[PBEsol] CaV2O4 [Cmcm] (remark: doubtful: it relaxed to a cell whose proportions differ from the given one's by over 8%): D(E) averaged from about 0.4 eV below to about 0.4 eV above E_F = 0.427 states/eV per atom, spin polarization P close to the Fermi level = 15.88 %, highest spin moment of any atom = 0.373 μ_B; vs experimental value: CaV2O4 (low-temperature monoclinic distorted CaFe2O4 type, P21/c): ordered moment 1.3 μB (single crystal, for V, 4.2 K, zero-field 51V NMR)
[r²SCAN] Ca6FeN5 [P63/mcm], neutral F_i defect, 24-atom host supercell: largest displacement of a host atom = 2.203 angstrom
[r²SCAN+D3(BJ)] Hf2TaS4Se2 [C2/m]: ΔE_f = -1.53 eV/atom
[vdW-DF2] NaFeO6I [P312] (remark: doubtful: it includes the strain energy of another functional's geometry): ΔE_f = -1.04 eV/atom
[optPBE-vdW] Ni6BSi2 [P31m], Ge_Si defect, sublattice concentration 1/6: ΔE_sub = 0.66 eV
[r²SCAN+SOC] Mo2IrRh5 [Amm2], neutral Rh_Ir defect, 32-atom host supercell: D(E) averaged from about 0.4 eV below to about 0.4 eV above E_F = 0.767 states/eV per atom
[r²SCAN] HfZr3Pd4Cu4In4 [P-43m]: density ρ = 9.681 g/cm³, average nearest-neighbour interatomic distance = 2.791 angstrom, lattice parameter a = 6.487 angstrom, Zr–neighbour distance averaged over the 8 closest atoms = 2.820 angstrom, Hf–neighbour distance averaged over the 8 closest atoms = 2.776 angstrom
[PET-OMat-S (machine-learned potential)] Co2NiPd11Sb2 [I4/mmm]: cell volume per atom = 15.3 A^3/atom
[LDA] Tl2HfSe3 [P21/m], (010)-oriented surface, thickness t = 5.9 Å (remark: doubtful: it includes the strain energy of another functional's geometry): surface energy σ = 0.57 J/m²
[DD-RSH-CAM] potassium tetrafluoroargentate(III) [I4/mcm], Hg_Ag defect, sublattice concentration 1/4 (remark: doubtful): calculated largest E_g near the Fermi energy = 6.207 eV
[r²SCAN] rubidium lithium molybdate [Cc], Pb_Li defect, sublattice concentration 1/4 (remark: doubtful: the cell isn't fully relaxed): net spin magnetic moment per cell = 1 μ_B, highest spin moment of any atom = 0.411 μ_B
[PBEsol] La2AuGe [Fm-3m], (110)-oriented surface, thickness t = 10.5 Å: electron work function = 2.88 eV
[WC] Sn4Ge4SeTe7 [P1], neutral Se_Ge defect (site 1 of 4), 32-site supercell, all Δμ = 0 relative to the elemental phases (remark: doubtful: it includes the strain energy of another functional's geometry): ΔE_f = 1.05 eV
[PBEsol] In6GaP7 [R3], Sn substituting for P (site 3 of 3), 1 in 14: calculated largest E_g near the Fermi energy = 0.399 eV, calculated HOMO-LUMO energy gap ΔE_HL = 0.000 eV
[r²SCAN] MgMnHfSe4 [Imma], neutral Hf-on-Mn antisite, 28-atom cell, from the pure elements (remark: doubtful: it includes the strain energy of another functional's geometry): ΔE_f = -0.66 eV
[PBEsol] HgGeSe [P21/m], (010) surface, 5.9 Å film: electron affinity (EA) = 3.97 eV